Sc3Si (Pnma), (110) surface, 8.2 Å film
functional: MGGAC
work function: 3.3 eV

BiInPd₂Zr₂ (#122)
functional: PBEsol
remark: doubtful
mean electron effective mass: 0.52 electron masses

Ni₃Pt₃Co (#160), (11-20)-oriented surface, 5.3 Å film
functional: r²SCAN
density of states within about 0.2 eV of the Fermi level: 0.836 states/eV per atom
spin polarisation near the Fermi level: -50.12 %
largest spin moment on one atom: 2.167 μB

Ru₅NbSi₄ (#123)
functional: PBEsol
lowest optical phonon at the zone centre (negative if imaginary): 37.92 cm⁻¹

CuAgSr₂As₂ (#38)
functional: r²SCAN
volume: 24 Å³ per atom

La₂CaAs₂ (#127), (100)-oriented surface, 4.0 Å film
functional: r²SCAN
density of states within about 0.2 eV of the Fermi level: 1.330 states/eV per atom

ordered Ta₀.₅Nb₀.₅W₁.₇₅Mo₀.₂₅ (#156), neutral Nb vacancy (V_{Nb}) (14-fold site), 36-atom cell, from the pure elements
functional: r2SCAN+SOC
remark: doubtful: it includes the strain energy of another functional's geometry
formation energy: 4.4 eV

TiAgAl2 (I-4m2), neutral N interstitial, 36-atom cell, from the pure elements
functional: PET-MAD-S 1.6 (machine-learned potential)
formation energy: -1.5 eV

Sn₅AlMn₆Zr (#187), neutral Al antisite on the Sn site (Al_{Sn}) (site 3 of 4), 39-atom cell
functional: PBEsol
remark: doubtful
net spin moment of the cell: 36.44 μB

WCoCaBaO₆ (#216)
functional: HSE03
calculated band gap: 0.0 eV

PdCoRh₂Sc₄ (#166), neutral Co antisite on the Pd site (Co_{Pd}), 32-atom cell, from the pure elements
functional: HSE06
remark: doubtful: it includes the strain energy of another functional's geometry
formation energy: -2.5 eV

Nb₂PtTe₆ (#12), two-dimensional crystal, 2 layers
functional: rVV10
calculated band gap: 0.0 eV

Al₃In₄As₂Sb₅ (#8), Zn-on-Al substitution (Zn_{Al}) (next to 4 Sb), 1 in 9
functional: MACE-MPA-0 (machine-learned potential)
substitution energy: 0.2 eV

Cs2UI6 (P-3m1)
functional: PBEsol
volume: 45 Å³ per atom

Hf3Zr3In (P63/m), Ge substituting for In, 1 in 4
functional: rev-vdW-DF2
density of states within about 0.4 eV of the Fermi level: 0.992 states/eV per atom

Sr₂V₂O₇ (distrontium divanadate) (#12), Ti-on-vanadium substitution (Ti_{V}), 1 in 6
functional: PBEsol
calculated widest gap near the Fermi level: 3.224 eV
calculated gap between filled and empty levels: 0.000 eV
expt.: undoped Sr2V2O7 (P-1): band gap 2.97 eV (powder, UV-visible absorption edge)